Simulation summary

compound; space group; case; functional; remark; result; observed
Cs2Au2SnS4; No. 15; gallium on the tin site, sublattice concentration 1/4; GW (G₀W₀@r2SCAN); doubtful; theoretical width of the largest electronic gap close to EF 1.928 eV; -
ordered Cd0.2Zn0.8O; No. 119; bismuth on the cadmium site, sublattice concentration 1/5; DFT (LDA); -; "theoretical width of the largest electronic gap close to EF 0.835 eV; theoretical highest occupied to lowest unoccupied eigenvalue gap 0.000 eV"; -
Ba2ZnNAs; No. 11; aluminum on the zinc site, sublattice concentration 1/8; DFT-HSE06; -; "theoretical width of the largest electronic gap close to EF 1.010 eV; maximum local spin moment 0.014 μB"; -
AgInSeO5; No. 15; neutral oxygen vacancy (3-fold site), supercell size: 32 atoms; DFT-HSE06; -; "theoretical width of the largest electronic gap close to EF 2.407 eV; theoretical highest occupied to lowest unoccupied eigenvalue gap 2.407 eV"; -
ordered Mg0.4Cd0.2Zn0.4O; No. 5; neutral oxygen vacancy (next to 2 Mg and 2 Zn), supercell size: 30 atoms; revPBE0; -; "theoretical width of the largest electronic gap close to EF 3.313 eV; theoretical highest occupied to lowest unoccupied eigenvalue gap 3.313 eV"; -
Ge7SSe2Te4; Cm; neutral Ge vacancy (site 4 of 7), 42-atom cell; DFT-PBEsol; -; "theoretical width of the largest electronic gap close to EF 0.473 eV; theoretical highest occupied to lowest unoccupied eigenvalue gap 0.000 eV"; -
Ga2Al2BN5; Imm2; -; DFT-HSE06; -; "theoretical width of the largest electronic gap close to EF 4.239 eV; theoretical highest occupied to lowest unoccupied eigenvalue gap 4.239 eV"; -
monoclinic As2Se3; No. 14; chlorine on the selenium site (site 1 of 3), sublattice concentration 1/24; rev-vdW-DF2; -; "theoretical width of the largest electronic gap close to EF 0.827 eV; theoretical highest occupied to lowest unoccupied eigenvalue gap 0.000 eV"; undoped As2Se3 (P21/c): band gap 1.99 eV (single crystal, 10 K, electroabsorption)
ZrGeSiN4; No. 24; bismuth on the germanium site, sublattice concentration 1/4; r2SCAN+D3(BJ); doubtful; theoretical width of the largest electronic gap close to EF 0.399 eV; -
In5Ga3Te2Se6; P1; -; HSE06+D3(BJ); -; "theoretical width of the largest electronic gap close to EF 1.240 eV; theoretical highest occupied to lowest unoccupied eigenvalue gap 1.240 eV"; -
Hf3N2O3; No. 36; sulfur on the nitrogen site (3-fold site), sublattice concentration 1/8; DFT-r2SCAN; -; "theoretical width of the largest electronic gap close to EF 3.240 eV; theoretical highest occupied to lowest unoccupied eigenvalue gap 0.000 eV"; -
BeZn3Te4; No. 156; silver on the beryllium site, sublattice concentration 1/4; DFT-HSE06; -; "theoretical width of the largest electronic gap close to EF 2.209 eV; theoretical highest occupied to lowest unoccupied eigenvalue gap 0.000 eV"; -
Gd2Si2O7; C2/m; -; DFT-HSE06; -; "theoretical width of the largest electronic gap close to EF 6.355 eV; theoretical highest occupied to lowest unoccupied eigenvalue gap 6.355 eV; maximum local spin moment 6.928 μB"; -
LuAlO3; No. 74; -; r2SCAN+rVV10; -; "theoretical width of the largest electronic gap close to EF 5.187 eV; theoretical highest occupied to lowest unoccupied eigenvalue gap 5.187 eV"; -
In2GaSe2S; P3m1; Br substituting for Se (site 2 of 4), 1 in 16; HSE06+D3(BJ); doubtful; "theoretical width of the largest electronic gap close to EF 0.696 eV; total spin moment ms of the cell 0.500 μB; maximum local spin moment 0.031 μB"; -
SiC; No. 156; cobalt on the silicon site (site 4 of 5), sublattice concentration 1/20; DFT-PBEsol; doubtful; theoretical width of the largest electronic gap close to EF 0.294 eV; undoped SiC (hexagonal, P63mc): band gap 3.0 eV (293 K)
RbAg3Te2; P-3m1; neutral Rb vacancy, 36-atom cell; DFT-PBEsol; -; "theoretical width of the largest electronic gap close to EF 1.431 eV; theoretical highest occupied to lowest unoccupied eigenvalue gap 0.000 eV"; -
Zn6S5Se; Cm; -; DFT-HSE06; -; "theoretical width of the largest electronic gap close to EF 2.688 eV; theoretical highest occupied to lowest unoccupied eigenvalue gap 2.688 eV"; -
ordered In0.125Ga0.375Al0.5As; No. 5; neutral gallium vacancy (site 2 of 2), supercell size: 32 atoms; DFT (LDA); -; "theoretical width of the largest electronic gap close to EF 0.596 eV; theoretical highest occupied to lowest unoccupied eigenvalue gap 0.000 eV"; -
KBaSb; No. 194; -; HSE03; -; "theoretical width of the largest electronic gap close to EF 0.688 eV; theoretical highest occupied to lowest unoccupied eigenvalue gap 0.688 eV"; -
ordered Sc0.375In0.375Ga0.25N; No. 10; -; DFT-HSE06; -; "theoretical width of the largest electronic gap close to EF 2.404 eV; theoretical highest occupied to lowest unoccupied eigenvalue gap 2.404 eV"; -
KNiIrCl6; No. 149; -; optB88-vdW; -; "theoretical width of the largest electronic gap close to EF 1.025 eV; theoretical highest occupied to lowest unoccupied eigenvalue gap 1.025 eV"; -
WCl4; No. 12; neutral tungsten vacancy, supercell size: 40 atoms; DFT-HSE06; doubtful; "theoretical width of the largest electronic gap close to EF 0.432 eV; theoretical highest occupied to lowest unoccupied eigenvalue gap 0.432 eV"; -
ordered Sc0.25Ga0.5Al0.25N; No. 65; germanium on the gallium site, sublattice concentration 1/8; DFT-HSE06; -; "theoretical width of the largest electronic gap close to EF 0.929 eV; theoretical highest occupied to lowest unoccupied eigenvalue gap 0.000 eV"; -
KH2CoPO5; No. 31; neutral antisite phosphorus on the cobalt sublattice, supercell size: 40 atoms; DFT-HSE06; doubtful; theoretical width of the largest electronic gap close to EF 1.299 eV; -
β-KSiH3; Pnma; neutral Si vacancy, 40-atom cell; PBE0; -; "theoretical width of the largest electronic gap close to EF 3.086 eV; theoretical highest occupied to lowest unoccupied eigenvalue gap 3.086 eV"; -
ordered PdSe0.5S1.5; No. 7; -; HISS; -; "theoretical width of the largest electronic gap close to EF 1.356 eV; theoretical highest occupied to lowest unoccupied eigenvalue gap 1.356 eV"; -
Al5Sb3Se3; No. 25; -; DFT-r2SCAN; -; "theoretical width of the largest electronic gap close to EF 1.156 eV; theoretical highest occupied to lowest unoccupied eigenvalue gap 1.156 eV"; -
MgIn2GeO6; No. 146; neutral magnesium vacancy, supercell size: 40 atoms; CAM-B3LYP; -; "theoretical width of the largest electronic gap close to EF 2.833 eV; theoretical highest occupied to lowest unoccupied eigenvalue gap 2.032 eV; total spin moment ms of the cell 2 μB; maximum local spin moment 0.490 μB"; -
ordered YSc0.5In0.5N2; No. 25; cadmium on the indium site, sublattice concentration 1/4; M05-2X; doubtful: the k-mesh, or the interpolation on it, may be too coarse; "theoretical width of the largest electronic gap close to EF 3.120 eV; total spin moment ms of the cell 0.000 μB; maximum local spin moment 0.000 μB"; -
Ca2Ta2O7; Fd-3m; Pd substituting for Ca, 1 in 8; DFT-PBEsol; doubtful; theoretical width of the largest electronic gap close to EF 1.114 eV; -
KLaO2; No. 194; neutral oxygen vacancy, supercell size: 32 atoms; DSH; -; "theoretical width of the largest electronic gap close to EF 4.125 eV; theoretical highest occupied to lowest unoccupied eigenvalue gap 2.115 eV"; -